Calculated properties

Task: estimate the r2SCAN+rVV10 result for a Sb2AsTe(11-23) slab (No. 166).
Answer: E_vac − E_F 4.4 eV

Q: What does r2SCAN, from the optical spectrum give for Mg13Ir3 (No. 167)?
A: The conduction-electron plasma energy is 3.13 eV.

Q: What does r2SCAN+U give for bonaccordite (Ni2FeO2(BO3))?
A: The maximum local magnetic moment is 3.96 μ_B, the spontaneous magnetization is 0.41 T and the E(lowest non-FM order) − E(FM) is -46 meV per magnetic atom.

Task: estimate the r2SCAN meta-GGA result for Y3Pd2Zn9 (No. 71).
Answer: formation energy from the elements -0.5 eV/atom

Q: What does Boltzmann equation in r2SCAN+U give for YCrO3 (yttrium chromite) (No. 62)?
A: The proportion of κ_lat due to intermode phonon tunnelling at room temperature (Boltzmann transport, r²SCAN+U) is 3.93 % and the mean relative phonon linewidth at room temperature (BTE, r2SCAN+U) is 1.37 %.

Task: estimate the r2SCAN meta-GGA result for Li3TiIn4 (P4/mmm).
Answer: magnetic moment 0.0 Bohr magnetons per atom

Task: estimate the r2SCAN meta-GGA result for MgZn4O5 (No. 36).
Answer: theoretical E_g^dir 1.73 eV
When Zn0.8Mg0.2O (alloy, Fm-3m) is measured, the smallest direct gap is 4.73 eV (film, abstract says band gap).

Q: What does r2SCAN meta-GGA give for Zn5In2S8 (P2)?
A: The compression modulus is 56 GPa.

Q: What does r2SCAN meta-GGA give for Sc3Pd5 (No. 65)?
A: The volume is 17 Å³ per atom.

Task: estimate the r2SCAN+rVV10 result for YTaO4 (yttrium tantalate) (No. 141).
Answer: volumetric mass density 6.38 g/cm^3, energy relative to competing phases 168 meV atom⁻¹ and cohesive energy of the solid 7.46 eV/atom
When YTaO4 (phase not stated) is measured, the density is 7.5 g/cm³ (Nb-activated phosphor).

Q: What does r2SCAN meta-GGA give for a Cs2VCl6(331) slab (No. 225)?
A: The E_surf is 0.1 J/m².

Q: What does r2SCAN meta-GGA give for LaMnPN (No. 129)?
A: The photon-energy span of the hyperbolic band is 0.00 eV, the metric chroma (C*) is 5, the L* is 61, the a* (+ red, − green) is 3, the CIELAB b* is -4 and the minimum principal-axis plasma energy ħω_p,min is 0.81 eV.

Task: estimate the perturbation theory (r2SCAN) result for NaSrP (No. 189) (temperature: 300, bands: hse06, carriers: electrons, doping: 19).
Answer: ε_inf specified in the AMSET settings 6.7

Task: estimate the r2SCAN+rVV10 result for SrGa2As2 (No. 14).
Answer: magnetic moment 0.0 Bohr magnetons per atom

Task: estimate the r2SCAN meta-GGA result for Cr2Rh2N (No. 123).
Answer: rigidity modulus 91 GPa and Young's modulus 238 GPa

Task: estimate the r2SCAN meta-GGA result for Sc3Mg4Al (No. 229).
Answer: formation energy from the elements 0.0 eV/atom

Q: What does r2SCAN+rVV10 give for TcAl3 (No. 71)?
A: The formation energy from the elements is -0.4 eV/atom.

Q: What does B3LYP give for Cu2InBS4 (No. 82)?
A: The volume is 19 Å³ per atom.

Q: What does r2SCAN meta-GGA give for LiCa4In3 (R32)?
A: The rigidity modulus is 24 GPa and the Young's modulus is 59 GPa.

Q: What does r2SCAN meta-GGA give for an Y2BC2(103) slab (No. 139)?
A: The E_vac − E_F is 3.5 eV.

Q: What does r2SCAN meta-GGA give for Er2Mg2Rh (I4/mmm)?
A: The electrical resistivity due to phonon scattering at room temperature in the direction of highest conductivity (r²SCAN plus any spin-orbit coupling correction) is 14.80 μΩ-cm.

Task: estimate the HSEsol result for In2SbAs (P-4m2).
Answer: formation energy from the elements -0.2 eV/atom

Task: estimate the r2SCAN meta-GGA result for ThRhSn (P-62m).
Answer: product λ⟨ω²⟩ of EPC constant and mean square phonon frequency 24.1 meV² and ω_log (r2SCAN) 9.6 meV

Q: What does r2SCAN meta-GGA give for VSe (vanadium monoselenide) (No. 194)?
A: The volume is 18 Å³ per atom.
Experimentally, it has a volume of 16.59 Å³/atom (diffraction).